DFT results

At the DFT-PBEsol level, NaNbO3 (sodium metaniobate) [R3m] shows a volume of 12.3 Å3/atom. In experiments on NaNbO3 (Pbcm), the volume is 11.89 Å³/atom (diffraction).